Relaxed structures from a DFT study of interstitial Mn in BN (F-43m)

They can include metastable forms and reference structures, such as a clean host or a free molecule. Learned potentials proposed many of the starting structures, and made any amorphous part.

A periodic cell (B140MnN140, charge +1), relaxed in r2SCAN:
281
Lattice="0 -10.829 -7.2194 10.829 7.2194 0 7.2194 0 10.829" pbc="T T T"
N 0.902 -9.928 -6.319
N 2.706 -8.125 -6.319
N 9.928 -4.512 -6.318
B 3.608 -9.016 -5.405
B 1.798 -7.232 -5.422
B 5.414 -7.22 -5.411
B 7.222 -5.415 -5.41
B 9.028 -3.61 -5.416
B 10.826 -1.81 -5.417
N 2.706 -9.917 -4.503
N 0.897 -8.128 -4.514
N 4.511 -8.117 -4.506
N 2.7 -6.331 -4.523
N 6.318 -6.319 -4.506
N 4.541 -4.541 -4.542
N 8.124 -4.512 -4.511
N 6.329 -2.705 -4.518
N 9.925 -2.71 -4.512
B 3.757 -3.618 -3.743
B 1.8 -9.024 -3.605
B 3.605 -7.224 -3.607
B 7.221 -7.22 -3.605
B 1.772 -5.463 -3.635
B 5.431 -5.436 -3.597
B 9.028 -5.413 -3.607
B 7.229 -3.613 -3.608
B 10.828 -3.61 -3.607
B 9.022 -1.811 -3.61
B 10.812 -0.02 -3.613
N 2.702 -8.121 -2.703
N 6.313 -8.117 -2.704
N 4.505 -6.317 -2.701
N 8.125 -6.317 -2.705
N 2.616 -4.631 -2.674
N 6.331 -4.526 -2.702
N 9.927 -4.511 -2.705
Mn 2.66 -2.69 -2.664
N 4.613 -2.716 -2.695
N 8.12 -2.712 -2.704
N 11.729 -2.708 -2.704
N 6.331 -0.892 -2.705
N 9.916 -0.914 -2.705
N 8.115 0.895 -2.707
N 11.702 0.872 -2.709
B 1.53 -3.866 -1.862
B 3.606 -9.024 -1.8
B 5.412 -7.22 -1.798
B 9.028 -7.214 -1.807
B 3.592 -5.442 -1.779
B 7.231 -5.423 -1.798
B 10.831 -5.413 -1.804
B 5.454 -3.642 -1.781
B 9.027 -3.614 -1.8
B 12.633 -3.61 -1.803
B 7.228 -1.809 -1.798
B 10.824 -1.812 -1.801
B 5.447 0.032 -1.806
B 9.011 -0.016 -1.802
B 12.623 -0.016 -1.797
B 10.772 1.748 -1.802
B 7.224 1.811 -1.803
B 3.786 -1.813 -1.553
N 4.508 -8.121 -0.899
N 8.12 -8.114 -0.906
N 2.698 -6.336 -0.882
N 6.317 -6.317 -0.899
N 9.93 -6.316 -0.902
N 4.508 -4.516 -0.897
N 8.126 -4.516 -0.896
N 11.732 -4.512 -0.9
N 6.332 -2.713 -0.884
N 9.925 -2.711 -0.897
N 13.535 -2.708 -0.9
N 0.914 -0.914 -0.914
N 8.118 -0.909 -0.895
N 11.725 -0.911 -0.895
N 4.578 -0.84 -0.858
N 6.33 0.916 -0.897
N 9.904 0.879 -0.892
N 8.118 2.707 -0.895
N 9.902 4.505 -0.877
N 2.822 -2.625 -0.755
N 11.673 2.639 -0.829
B 5.409 -9.019 0.001
B 3.607 -7.23 0.012
B 7.219 -7.217 0.003
B 5.416 -5.422 0.008
B 9.029 -5.417 0.003
B 12.636 -5.414 -0.001
B 3.631 -3.623 0.048
B 7.232 -3.618 0.014
B 10.83 -3.613 0.003
B 14.438 -3.61 0
B 1.82 -1.783 0.033
B 5.46 -1.806 0.049
B 9.026 -1.811 0.007
B 12.633 -1.81 0.005
B 0.003 -0.003 -0.004
B 3.61 0.033 0.031
B 7.227 0.003 0.008
B 10.824 -0.014 0.011
B 5.418 1.814 0.004
B 9.015 1.802 0.01
B 12.631 1.773 0.036
B 7.217 3.612 0.005
B 10.801 3.609 0.033
B 9.015 5.414 0.01
N 6.312 -8.116 0.902
N 4.511 -6.32 0.907
N 8.123 -6.318 0.904
N 11.734 -6.316 0.903
N 2.708 -4.523 0.918
N 6.32 -4.516 0.908
N 9.929 -4.514 0.906
N 13.538 -4.513 0.902
N 4.541 -2.708 0.936
N 8.127 -2.711 0.912
N 11.732 -2.711 0.906
N 15.344 -2.709 0.902
N 2.713 -0.876 0.928
N 6.335 -0.897 0.923
N 9.925 -0.908 0.91
N 13.537 -0.91 0.909
N 4.516 0.918 0.915
N 8.121 0.903 0.91
N 11.728 0.887 0.92
N 6.316 2.711 0.907
N 9.914 2.706 0.919
N 8.115 4.514 0.911
N 11.733 4.513 0.907
B 7.21 -9.013 1.803
B 5.414 -7.22 1.807
B 9.024 -7.22 1.804
B 7.221 -5.419 1.807
B 10.831 -5.417 1.804
B 5.428 -3.613 1.823
B 9.028 -3.614 1.809
B 12.638 -3.612 1.803
B 16.245 -3.611 1.804
B 3.616 -1.797 1.821
B 7.231 -1.806 1.819
B 10.832 -1.808 1.807
B 14.444 -1.809 1.804
B 1.805 0.012 1.819
B 5.416 0.007 1.817
B 9.027 0.002 1.809
B 12.637 -0.008 1.813
B 7.218 1.809 1.809
B 10.828 1.805 1.813
B 14.442 1.799 1.815
B 9.018 3.614 1.813
B 12.635 3.61 1.811
B 10.829 5.419 1.808
N 6.32 -9.928 2.705
N 8.121 -8.121 2.706
N 6.317 -6.319 2.708
N 9.928 -6.32 2.706
N 4.516 -4.514 2.713
N 8.124 -4.516 2.709
N 11.734 -4.514 2.707
N 15.343 -4.513 2.706
N 6.325 -2.708 2.717
N 9.93 -2.709 2.711
N 13.544 -2.709 2.703
N 4.514 -0.896 2.714
N 8.126 -0.899 2.713
N 11.736 -0.905 2.708
N 15.344 -0.904 2.707
N 6.316 0.908 2.711
N 9.928 0.909 2.707
N 13.54 0.899 2.711
N 8.119 2.713 2.709
N 11.733 2.71 2.709
N 9.927 4.517 2.708
N 13.538 4.516 2.709
N 11.731 6.321 2.71
B 9.022 -9.023 3.61
B 7.218 -7.222 3.607
B 10.828 -7.223 3.606
B 5.415 -5.418 3.61
B 9.022 -5.422 3.604
B 12.636 -5.416 3.605
B 7.218 -3.614 3.607
B 10.835 -3.612 3.602
B 14.448 -3.609 3.603
B 5.411 -1.803 3.61
B 9.028 -1.8 3.603
B 12.65 -1.803 3.598
B 16.247 -1.807 3.607
B 3.607 0.005 3.616
B 7.216 0.006 3.607
B 10.838 0.013 3.597
B 14.445 -0.001 3.609
B 5.412 1.809 3.615
B 9.026 1.82 3.602
B 12.64 1.809 3.608
B 10.832 3.618 3.608
B 14.439 3.61 3.61
B 12.634 5.419 3.611
N 8.12 -6.322 4.509
N 11.731 -6.321 4.508
N 6.315 -4.515 4.51
N 9.927 -4.516 4.507
N 13.545 -4.512 4.506
N 4.508 -2.706 4.508
N 8.118 -2.706 4.506
N 11.751 -2.702 4.496
N 15.346 -2.708 4.509
N 6.309 -0.898 4.505
N 9.936 -0.881 4.494
N 13.544 -0.901 4.509
N 17.146 -0.906 4.509
N 4.509 0.907 4.515
N 8.12 0.921 4.499
N 11.738 0.91 4.507
N 15.343 0.901 4.511
N 9.93 2.719 4.505
N 13.538 2.71 4.51
N 11.734 4.517 4.512
N 13.536 6.32 4.513
B 7.211 -5.423 5.405
B 10.819 -5.437 5.394
B 5.404 -3.612 5.406
B 9.01 -3.616 5.387
B 12.667 -3.602 5.385
B 7.195 -1.809 5.39
B 10.871 -1.767 5.364
B 14.451 -1.803 5.407
B 5.407 0.005 5.414
B 12.649 0.013 5.405
B 16.244 -0.004 5.41
B 9.031 0.05 5.37
B 7.215 1.816 5.414
B 10.837 1.826 5.401
B 14.441 1.807 5.409
B 12.638 3.616 5.412
B 14.437 5.417 5.414
N 9.957 -2.669 6.216
N 8.115 -4.517 6.308
N 6.303 -2.71 6.303
N 8.075 -0.86 6.261
N 11.748 -0.889 6.312
N 15.343 -0.904 6.315
N 6.309 0.912 6.315
N 9.934 0.934 6.292
N 13.543 0.907 6.314
N 17.14 0.895 6.313
N 11.738 2.716 6.313
N 15.337 2.705 6.313
N 13.538 4.515 6.316
N 15.34 6.319 6.316
B 9.082 -1.547 7.021
B 7.168 -3.638 7.198
B 12.673 -1.778 7.212
B 7.195 0.025 7.223
B 14.447 0.004 7.215
B 10.858 0.053 7.197
B 9.022 1.822 7.212
B 12.646 1.82 7.215
B 16.226 1.79 7.215
B 10.833 3.614 7.218
B 14.44 3.613 7.216
B 16.239 5.414 7.216
N 9.877 -0.762 8.031
N 6.318 -0.907 8.12
N 8.103 0.925 8.116
N 11.749 0.92 8.119
N 9.929 2.71 8.12
N 13.543 2.713 8.121
N 17.111 2.675 8.12
N 15.341 4.511 8.122
N 7.971 -2.835 8.194
B 7.191 -1.829 9.047
B 9.003 0.034 9.013
B 10.834 1.813 9.023
B 12.637 3.613 9.023
B 16.229 3.602 9.03
B 14.439 5.415 9.023
N 9.929 0.907 9.926
N 11.734 2.71 9.926
N 13.537 4.513 9.928

A periodic cell (B140MnN140, net moment 1 μB), relaxed in r2SCAN:
281
Lattice="0 -10.829 -7.2194 10.829 7.2194 0 7.2194 0 10.829" pbc="T T T"
N 0.903 -9.932 -6.32
N 2.706 -8.125 -6.316
N 9.929 -4.516 -6.318
B 3.609 -9.017 -5.402
B 1.799 -7.232 -5.419
B 5.411 -7.218 -5.404
B 7.219 -5.417 -5.407
B 9.029 -3.613 -5.418
B 10.827 -1.814 -5.419
N 2.706 -9.92 -4.501
N 0.893 -8.135 -4.514
N 4.508 -8.119 -4.501
N 2.696 -6.337 -4.521
N 6.312 -6.317 -4.502
N 4.547 -4.527 -4.541
N 8.123 -4.514 -4.511
N 6.342 -2.699 -4.528
N 9.925 -2.714 -4.513
B 3.849 -3.478 -3.791
B 1.798 -9.027 -3.604
B 3.599 -7.221 -3.603
B 7.213 -7.218 -3.599
B 1.756 -5.485 -3.619
B 5.415 -5.424 -3.595
B 9.024 -5.414 -3.606
B 7.226 -3.612 -3.611
B 10.827 -3.613 -3.607
B 9.017 -1.817 -3.611
B 10.799 -0.035 -3.609
N 2.697 -8.126 -2.698
N 6.31 -8.117 -2.698
N 4.492 -6.315 -2.7
N 8.121 -6.316 -2.703
N 6.323 -4.519 -2.705
N 9.925 -4.513 -2.703
Mn 2.594 -2.822 -2.677
N 4.637 -2.659 -2.727
N 8.117 -2.714 -2.704
N 11.726 -2.712 -2.701
N 6.346 -0.876 -2.706
N 9.903 -0.928 -2.702
N 11.669 0.836 -2.703
N 8.112 0.89 -2.704
N 2.509 -4.724 -2.606
B 1.462 -3.953 -1.867
B 3.604 -9.026 -1.798
B 5.402 -7.216 -1.798
B 9.026 -7.214 -1.804
B 3.548 -5.447 -1.78
B 7.22 -5.418 -1.8
B 10.83 -5.413 -1.803
B 5.435 -3.613 -1.802
B 9.021 -3.615 -1.8
B 12.632 -3.612 -1.801
B 7.222 -1.807 -1.798
B 10.817 -1.819 -1.797
B 5.454 0.039 -1.798
B 9.001 -0.025 -1.797
B 12.609 -0.025 -1.79
B 10.751 1.725 -1.788
B 7.225 1.81 -1.798
B 3.709 -1.708 -1.667
N 4.506 -8.126 -0.896
N 8.121 -8.115 -0.902
N 2.686 -6.359 -0.86
N 6.31 -6.314 -0.901
N 9.928 -6.315 -0.9
N 4.491 -4.503 -0.914
N 8.12 -4.515 -0.896
N 11.731 -4.514 -0.898
N 6.324 -2.707 -0.889
N 9.919 -2.717 -0.894
N 13.533 -2.712 -0.897
N 0.916 -0.92 -0.919
N 8.113 -0.915 -0.889
N 11.716 -0.922 -0.887
N 4.582 -0.833 -0.865
N 6.334 0.921 -0.89
N 9.887 0.862 -0.88
N 8.113 2.702 -0.887
N 9.89 4.495 -0.864
N 2.824 -2.591 -0.787
N 11.633 2.608 -0.788
B 5.413 -9.024 0.001
B 3.601 -7.236 0.016
B 7.215 -7.216 0.001
B 5.401 -5.41 -0.005
B 9.024 -5.416 0.004
B 12.637 -5.415 0.001
B 3.62 -3.591 0.015
B 7.221 -3.613 0.01
B 10.827 -3.616 0.006
B 14.441 -3.613 0.001
B 1.825 -1.792 0.014
B 5.442 -1.796 0.031
B 9.019 -1.815 0.012
B 12.63 -1.816 0.01
B 0.008 -0.012 -0.011
B 3.62 0.031 0.028
B 7.222 0.001 0.015
B 10.816 -0.023 0.02
B 5.419 1.816 0.011
B 9.007 1.796 0.021
B 12.616 1.764 0.046
B 7.215 3.61 0.012
B 10.79 3.595 0.045
B 9.013 5.407 0.014
N 6.316 -8.12 0.901
N 4.508 -6.318 0.904
N 8.121 -6.317 0.903
N 11.735 -6.316 0.904
N 2.702 -4.514 0.907
N 6.314 -4.513 0.904
N 9.927 -4.516 0.908
N 13.539 -4.515 0.904
N 4.536 -2.7 0.929
N 8.122 -2.713 0.915
N 11.729 -2.717 0.91
N 15.347 -2.714 0.902
N 2.715 -0.876 0.927
N 6.329 -0.897 0.924
N 9.919 -0.915 0.918
N 13.535 -0.919 0.915
N 4.519 0.919 0.921
N 8.114 0.9 0.92
N 11.72 0.875 0.934
N 6.314 2.712 0.915
N 9.9 2.7 0.935
N 8.111 4.511 0.918
N 11.729 4.509 0.907
B 7.219 -9.021 1.803
B 5.415 -7.218 1.802
B 9.024 -7.219 1.805
B 3.608 -5.413 1.804
B 7.217 -5.417 1.805
B 10.83 -5.418 1.807
B 5.421 -3.607 1.816
B 9.024 -3.615 1.812
B 12.638 -3.615 1.806
B 16.252 -3.619 1.801
B 3.616 -1.796 1.816
B 7.225 -1.806 1.82
B 10.83 -1.813 1.813
B 14.446 -1.813 1.804
B 1.808 0.008 1.815
B 5.417 0.006 1.82
B 9.022 -0.002 1.817
B 12.633 -0.013 1.817
B 7.214 1.808 1.819
B 10.821 1.801 1.82
B 9.011 3.61 1.822
B 12.633 3.611 1.804
B 10.831 5.414 1.805
N 6.324 -9.933 2.701
N 8.123 -8.123 2.705
N 6.317 -6.318 2.705
N 9.928 -6.32 2.708
N 4.513 -4.512 2.708
N 8.121 -4.515 2.711
N 11.734 -4.517 2.709
N 15.346 -4.517 2.706
N 6.323 -2.707 2.718
N 9.928 -2.711 2.715
N 13.547 -2.712 2.703
N 4.515 -0.896 2.719
N 8.123 -0.901 2.719
N 11.736 -0.908 2.712
N 15.347 -0.905 2.703
N 6.315 0.906 2.719
N 9.924 0.906 2.713
N 13.539 0.901 2.707
N 8.113 2.712 2.719
N 11.731 2.71 2.709
N 9.924 4.515 2.712
N 13.537 4.517 2.708
N 11.73 6.319 2.71
B 9.025 -9.024 3.612
B 7.219 -7.223 3.605
B 10.83 -7.22 3.613
B 5.414 -5.416 3.606
B 9.023 -5.422 3.609
B 12.637 -5.417 3.61
B 7.218 -3.612 3.613
B 10.836 -3.613 3.607
B 14.452 -3.613 3.601
B 5.415 -1.803 3.615
B 9.028 -1.801 3.611
B 12.653 -1.805 3.597
B 16.252 -1.809 3.602
B 3.608 0.004 3.618
B 7.218 0.004 3.616
B 10.837 0.013 3.6
B 14.447 0.001 3.603
B 5.41 1.808 3.62
B 9.023 1.817 3.61
B 12.639 1.811 3.604
B 10.831 3.617 3.609
B 14.438 3.613 3.605
B 12.634 5.418 3.609
N 8.118 -6.325 4.508
N 11.731 -6.318 4.516
N 6.314 -4.516 4.508
N 9.928 -4.518 4.511
N 13.55 -4.514 4.503
N 4.508 -2.706 4.508
N 8.122 -2.708 4.514
N 11.758 -2.7 4.49
N 15.351 -2.71 4.503
N 6.317 -0.901 4.517
N 9.94 -0.878 4.492
N 13.55 -0.899 4.502
N 17.148 -0.908 4.506
N 4.51 0.904 4.52
N 8.121 0.919 4.507
N 11.741 0.914 4.504
N 15.344 0.901 4.506
N 9.929 2.718 4.509
N 13.538 2.713 4.507
N 11.733 4.517 4.512
N 13.536 6.318 4.515
B 7.212 -5.424 5.409
B 10.819 -5.426 5.413
B 5.406 -3.612 5.406
B 9.02 -3.618 5.4
B 12.674 -3.605 5.384
B 7.213 -1.812 5.412
B 10.879 -1.758 5.362
B 14.456 -1.803 5.402
B 5.413 0.001 5.42
B 9.034 0.041 5.385
B 12.655 0.018 5.401
B 16.245 -0.006 5.407
B 7.216 1.813 5.419
B 10.839 1.824 5.404
B 14.443 1.81 5.406
B 12.639 3.617 5.411
B 14.439 5.416 5.415
N 9.976 -2.661 6.204
N 8.108 -4.528 6.31
N 6.301 -2.715 6.304
N 8.112 -0.865 6.287
N 11.765 -0.871 6.304
N 15.345 -0.905 6.311
N 6.317 0.904 6.321
N 9.941 0.931 6.301
N 13.549 0.914 6.31
N 17.135 0.888 6.312
N 11.74 2.719 6.313
N 15.337 2.704 6.311
N 13.539 4.515 6.316
N 15.341 6.316 6.318
B 9.162 -1.563 7.038
B 7.153 -3.656 7.207
B 12.694 -1.759 7.209
B 7.214 0.007 7.227
B 14.451 0.008 7.215
B 10.882 0.064 7.208
B 9.028 1.818 7.216
B 12.655 1.827 7.215
B 16.219 1.78 7.218
B 10.834 3.614 7.219
B 14.444 3.613 7.217
B 16.245 5.409 7.218
N 6.324 -0.918 8.12
N 9.981 -0.774 8.098
N 8.121 0.914 8.119
N 11.768 0.939 8.121
N 17.087 2.649 8.124
N 9.932 2.712 8.122
N 13.548 2.718 8.123
N 15.342 4.508 8.124
N 7.914 -2.904 8.221
B 7.193 -1.863 9.043
B 9.027 0.025 9.022
B 10.84 1.817 9.027
B 12.64 3.614 9.026
B 16.226 3.592 9.036
B 14.443 5.412 9.025
N 9.935 0.914 9.933
N 11.737 2.714 9.932
N 13.538 4.512 9.93

A periodic cell (B140MnN140, charge +2, net moment 1 μB), relaxed in r2SCAN:
281
Lattice="0 -10.829 -7.2194 10.829 7.2194 0 7.2194 0 10.829" pbc="T T T"
B 10.827 -3.602 -7.213
N 0.902 -9.924 -6.313
N 2.708 -8.119 -6.313
N 9.93 -4.507 -6.314
B 3.615 -9.005 -5.392
B 1.792 -7.241 -5.431
B 5.423 -7.215 -5.404
B 7.226 -5.406 -5.406
B 9.024 -3.605 -5.409
B 10.822 -1.809 -5.415
N 2.71 -9.912 -4.498
N 0.895 -8.128 -4.515
N 4.518 -8.109 -4.497
N 2.695 -6.339 -4.531
N 6.323 -6.311 -4.501
N 4.532 -4.548 -4.545
N 8.123 -4.506 -4.505
N 6.313 -2.703 -4.501
N 9.925 -2.708 -4.509
B 3.529 -3.833 -3.832
B 1.743 -5.498 -3.668
B 1.8 -9.024 -3.603
B 3.611 -7.228 -3.603
B 7.23 -7.215 -3.598
B 5.437 -5.429 -3.59
B 9.029 -5.408 -3.601
B 7.224 -3.604 -3.601
B 10.829 -3.607 -3.603
B 5.444 -1.77 -3.593
B 9.02 -1.809 -3.608
B 10.806 -0.026 -3.62
N 2.705 -8.118 -2.703
N 6.325 -8.117 -2.697
N 4.515 -6.317 -2.7
N 8.127 -6.312 -2.699
N 2.663 -4.619 -2.749
N 6.315 -4.502 -2.698
N 9.929 -4.508 -2.701
Mn 2.742 -2.672 -2.67
N 8.121 -2.704 -2.699
N 11.731 -2.704 -2.702
N 6.343 -0.872 -2.693
N 9.918 -0.91 -2.705
N 8.124 0.907 -2.706
N 11.706 0.878 -2.718
N 4.617 -2.586 -2.583
B 1.579 -3.834 -1.888
B 3.611 -9.023 -1.797
B 5.425 -7.223 -1.793
B 9.032 -7.214 -1.798
B 3.629 -5.45 -1.781
B 7.228 -5.412 -1.794
B 10.833 -5.41 -1.801
B 5.445 -3.594 -1.765
B 9.028 -3.609 -1.798
B 12.634 -3.607 -1.801
B 7.236 -1.795 -1.79
B 10.827 -1.809 -1.801
B 9.019 -0.006 -1.803
B 12.629 -0.014 -1.801
B 5.481 0.066 -1.781
B 7.238 1.827 -1.799
B 10.78 1.757 -1.818
B 3.816 -1.6 -1.597
N 4.514 -8.119 -0.898
N 8.129 -8.121 -0.897
N 2.707 -6.319 -0.899
N 6.32 -6.314 -0.897
N 9.933 -6.315 -0.898
N 4.508 -4.5 -0.904
N 8.127 -4.51 -0.894
N 11.735 -4.509 -0.899
N 6.345 -2.695 -0.866
N 9.929 -2.705 -0.896
N 13.537 -2.704 -0.899
N 0.914 -0.904 -0.906
N 8.131 -0.896 -0.89
N 11.731 -0.902 -0.899
N 6.356 0.942 -0.883
N 9.919 0.895 -0.898
N 8.134 2.723 -0.896
N 11.696 2.674 -0.883
N 9.926 4.519 -0.899
N 2.831 -2.582 -0.796
N 4.633 -0.781 -0.782
B 5.415 -9.02 0.005
B 3.614 -7.226 0.009
B 7.225 -7.22 0.005
B 5.421 -5.416 0.008
B 9.031 -5.415 0.003
B 12.636 -5.411 0
B 3.645 -3.592 0.03
B 7.239 -3.608 0.018
B 10.833 -3.609 0.002
B 14.438 -3.606 0.002
B 1.821 -1.766 0.031
B 9.034 -1.804 0.009
B 12.636 -1.806 0.004
B 7.245 0.017 0.019
B 10.833 -0.004 0.006
B 5.433 1.831 0.017
B 9.029 1.815 0.009
B 12.648 1.789 0.021
B 7.227 3.624 0.009
B 10.814 3.629 0.022
B 9.02 5.427 0.011
B 5.481 -1.781 0.067
B 3.633 0.067 0.066
N 6.319 -8.123 0.904
N 4.512 -6.315 0.902
N 8.125 -6.319 0.902
N 11.737 -6.315 0.904
N 2.711 -4.501 0.898
N 6.32 -4.512 0.905
N 9.931 -4.513 0.906
N 13.539 -4.509 0.904
N 4.543 -2.693 0.929
N 8.136 -2.704 0.917
N 11.734 -2.706 0.906
N 15.342 -2.705 0.904
N 2.72 -0.866 0.931
N 6.356 -0.883 0.942
N 9.934 -0.898 0.91
N 13.538 -0.901 0.905
N 4.531 0.942 0.942
N 8.138 0.916 0.915
N 11.737 0.905 0.906
N 6.33 2.723 0.916
N 9.932 2.718 0.909
N 8.126 4.523 0.911
N 11.742 4.522 0.9
B 7.221 -9.022 1.808
B 5.415 -7.222 1.805
B 9.026 -7.224 1.8
B 3.613 -5.413 1.807
B 7.219 -5.422 1.8
B 10.833 -5.416 1.801
B 5.425 -3.61 1.816
B 9.031 -3.614 1.805
B 12.638 -3.607 1.804
B 16.237 -3.601 1.809
B 3.62 -1.79 1.822
B 7.242 -1.799 1.824
B 10.836 -1.804 1.806
B 14.44 -1.804 1.806
B 1.807 0.018 1.824
B 5.432 0.019 1.831
B 9.038 0.009 1.812
B 12.639 0 1.809
B 7.232 1.818 1.818
B 10.837 1.813 1.812
B 9.029 3.621 1.816
B 12.639 3.618 1.809
B 10.832 5.425 1.813
N 6.318 -9.927 2.707
N 8.122 -8.125 2.706
N 6.313 -6.321 2.702
N 9.928 -6.325 2.7
N 4.511 -4.512 2.705
N 8.119 -4.52 2.701
N 11.735 -4.512 2.708
N 15.343 -4.507 2.709
N 6.321 -2.706 2.71
N 9.931 -2.709 2.711
N 13.539 -2.706 2.709
N 4.518 -0.89 2.717
N 8.137 -0.896 2.72
N 11.736 -0.9 2.71
N 15.34 -0.904 2.706
N 6.331 0.915 2.723
N 9.937 0.911 2.712
N 13.538 0.905 2.706
N 8.132 2.717 2.717
N 11.737 2.715 2.708
N 9.932 4.52 2.712
N 13.539 4.521 2.707
N 11.733 6.325 2.712
B 9.024 -9.014 3.62
B 7.211 -7.23 3.599
B 10.831 -7.224 3.603
B 5.404 -5.423 3.6
B 9.014 -5.438 3.584
B 12.64 -5.411 3.606
B 7.203 -3.623 3.589
B 10.833 -3.614 3.595
B 14.443 -3.605 3.61
B 5.408 -1.803 3.605
B 9.03 -1.804 3.601
B 12.643 -1.8 3.603
B 16.241 -1.804 3.61
B 3.611 0.009 3.62
B 7.23 0.009 3.614
B 10.841 0.011 3.605
B 14.439 0 3.607
B 5.423 1.812 3.624
B 9.036 1.816 3.614
B 12.639 1.81 3.609
B 10.836 3.618 3.615
B 14.434 3.611 3.605
B 12.635 5.422 3.614
N 8.111 -6.331 4.498
N 11.735 -6.324 4.505
N 6.303 -4.523 4.498
N 9.916 -4.537 4.487
N 13.54 -4.507 4.515
N 4.505 -2.705 4.504
N 8.102 -2.72 4.49
N 11.735 -2.708 4.51
N 15.34 -2.706 4.514
N 6.31 -0.898 4.505
N 9.933 -0.899 4.512
N 13.536 -0.902 4.514
N 17.142 -0.908 4.508
N 4.516 0.91 4.52
N 8.133 0.909 4.518
N 11.737 0.905 4.515
N 15.336 0.899 4.508
N 9.934 2.712 4.518
N 13.536 2.71 4.51
N 11.736 4.518 4.514
N 13.538 6.323 4.514
B 8.966 -3.671 5.332
B 10.816 -5.464 5.367
B 7.187 -5.447 5.382
B 5.388 -3.62 5.391
B 12.655 -3.596 5.399
B 7.172 -1.818 5.365
B 10.853 -1.785 5.379
B 14.441 -1.802 5.416
B 5.411 0.006 5.418
B 9.044 0.022 5.4
B 12.642 0.006 5.412
B 16.233 -0.011 5.406
B 7.228 1.812 5.423
B 10.839 1.813 5.417
B 14.434 1.804 5.407
B 12.637 3.616 5.414
B 14.435 5.419 5.413
N 9.885 -2.751 6.211
N 8.089 -4.545 6.284
N 6.292 -2.718 6.292
N 8.088 -0.882 6.281
N 11.73 -0.906 6.329
N 15.338 -0.904 6.318
N 6.319 0.906 6.322
N 9.936 0.9 6.327
N 13.539 0.906 6.317
N 17.131 0.889 6.306
N 11.739 2.712 6.319
N 15.335 2.704 6.309
N 13.54 4.517 6.316
N 15.341 6.32 6.317
B 8.803 -1.885 6.996
B 7.136 -3.668 7.157
B 7.204 0.021 7.233
B 10.868 0.03 7.235
B 14.449 0.01 7.219
B 9.033 1.809 7.225
B 12.651 1.824 7.221
B 16.222 1.789 7.206
B 10.836 3.614 7.221
B 14.439 3.616 7.215
B 16.229 5.418 7.215
N 8.014 -2.749 8.078
N 6.315 -0.899 8.121
N 8.133 0.898 8.126
N 11.767 0.93 8.134
N 9.935 2.707 8.125
N 13.551 2.721 8.125
N 17.123 2.688 8.109
N 15.345 4.517 8.12
N 10.049 -0.798 8.243
B 7.184 -1.782 9.044
B 10.844 1.822 9.034
B 12.643 3.62 9.026
B 16.235 3.616 9.025
B 14.44 5.422 9.025
B 9.041 0.03 9.06
N 11.744 2.716 9.933
N 13.544 4.52 9.931
N 9.941 0.928 9.957
